Experiment gives ScAlO3 (Pnma) a volume of 9.30 Å³/atom (diffraction). N12 predicts that orthorhombic perovskite ScAlO3 has a mean atomic volume of 9.1 Å3/atom.
r²SCAN gives WPO4 [Amm2] (remark: doubtful: two programs disagree under PBEsol) a mean atomic volume of 15.5 Å3/atom.
r2SCAN+rVV10 predicts that MoPd3 [R-3m] has a mean atomic volume of 14.8 Å3/atom.
r²SCAN gives TaRu3In2 [P4/mmm] a mean atomic volume of 16.2 Å3/atom.
Experiment gives LaOBr (P4/nmm) at ambient pressure a volume of 21.07 Å³/atom (diffraction). LDA+SOC gives LaOBr [P4/nmm] (at 1 GPa) a mean atomic volume of 19.7 Å3/atom.
r²SCAN gives Pd3InSn2 [Cmmm] a mean atomic volume of 20.4 Å3/atom.
HISS gives MgCd5S2Te4 [P3m1] a mean atomic volume of 31.1 Å3/atom.
SOGGA gives Ta2Ti2GeSi [P4mm] a mean atomic volume of 15.5 Å3/atom.
GGA-PBEsol gives Ag6Zn [C2/m] a mean atomic volume of 16.3 Å3/atom.
Experimentally, CaCd2Sb2 (P-3m1) at ambient pressure has a volume of 28.44 Å³/atom (diffraction). r²SCAN gives CaCd2Sb2 [P-3m1] (at 2 GPa) a mean atomic volume of 27.8 Å3/atom.
GGA-PBEsol predicts that AuPO4 [C2/c] has a mean atomic volume of 14.5 Å3/atom.
vdW-DF-cx predicts that Ta3Pd [Cmmm] has a mean atomic volume of 16.8 Å3/atom.
r2SCAN+rVV10 gives WSTe [R3m] (-1% biaxial strain in the (0001) plane) a mean atomic volume of 21.3 Å3/atom.
MACE-MPA-0 (machine-learned potential) gives Au2In2TeSe3 [C2] a mean atomic volume of 29.8 Å3/atom.
r²SCAN predicts that IrPd [P-6m2] has a mean atomic volume of 14.5 Å3/atom.
r²SCAN predicts that B7N4P3 [I-4m2] (at 4.5 GPa) has a mean atomic volume of 8.0 Å3/atom.
GGA-PBEsol gives KNa2AuSe2 [Pnnm] a mean atomic volume of 26.3 Å3/atom.
Measurements on unstrained CdIn2O4 (Fd-3m) find a volume of 13.75 Å³/atom (diffraction). PET-OMat-S (machine-learned potential) predicts that cubic spinel CdIn2O4 (-1% uniaxial strain along [001]) has a mean atomic volume of 14.5 Å3/atom.
r2SCAN+rVV10 predicts that YZrIr2Al [I-4m2] has a mean atomic volume of 19.7 Å3/atom.
HSE gives HfTi2CN [Imm2] a mean atomic volume of 12.6 Å3/atom.
r²SCAN predicts that RuPd5GeSi2 [Amm2] has a mean atomic volume of 14.5 Å3/atom.
HSE predicts that ReIr5 [Cmmm] (-1.5% biaxial strain in the (001) plane) has a mean atomic volume of 13.8 Å3/atom.
r²SCAN gives Bi2Si2O7 [C2/m] (at 3 GPa) a mean atomic volume of 13.4 Å3/atom.
HSE12s gives Ag2Zn [I4/mmm] (+2.4% biaxial strain in the (100) plane) a mean atomic volume of 17.0 Å3/atom.
MACE-MPA-0 (machine-learned potential) gives MoNi5 [Cmmm] a mean atomic volume of 11.6 Å3/atom.
Experiment gives unstrained Ca3Cu2Zn2P4 (P-3m1) a volume of 18.71 Å³/atom (diffraction). WC predicts that Ca3Cu2Zn2P4 [P-3m1] (-4.5% uniaxial strain along [0001]) has a mean atomic volume of 17.8 Å3/atom.
GGA-PBEsol gives Sc3InN4 [I4/mmm] (at 4.5 GPa) a mean atomic volume of 11.3 Å3/atom.
PBEsol+U predicts that Mg3ZnSe4 [Cm] has a mean atomic volume of 25.1 Å3/atom.
GGA-PBEsol predicts that Ga5AlP4Sb2 [Pmm2] (+0.75% biaxial strain in the (001) plane) has a mean atomic volume of 22.9 Å3/atom.
GGA-PBEsol gives In2Al3N5 [R-3m] a mean atomic volume of 10.0 Å3/atom.
PET-MAD-S 1.6 (machine-learned potential) gives InGa3P3As [P3m1] a mean atomic volume of 22.2 Å3/atom.
r²SCAN gives RbK2NaBr4 [P2/m] a mean atomic volume of 35.2 Å3/atom.